DFT results

formula, symmetry, method, result, expt.
Bi2Hg3S2Cl8, C2/m, r²SCAN+rVV10 and r²SCAN, strongest infrared line 156 cm-1; strongest infrared line's intensity 658 km/mol; total infrared intensity 3366 km/mol; highest polar longitudinal frequency 355 cm-1, -
L12 lanthanum tristannide, Pm3̄m, PBEsol with spin–orbit coupling, plasma energy 6.6 eV; root mean square Fermi speed 0.82 ×10⁶ m/s; states of both spins at Fermi level 0.66 per eV per atom; electron phonon coupling lambda 0.78; transport electron phonon coupling 0.78; phonon energy below which half of the transport coupling lies 8.5 meV, "electron–phonon coupling constant = 0.8 (by McMillan's formula, experimental value quoted from Toxen et al.)"